formula & symmetry & experiment & theory & volume [Å³ per atom] \\
\hline
LaCoO3 & #74 & LaCoO3 (Pm-3m): volume = 11.15 Å³/atom (diffraction) & PET-OMat-S (machine-learned potential) & 11.5 \\
ZrGe2SiO8 & C2/m & - & SevenNet-0 (machine-learned potential) & 10.1 \\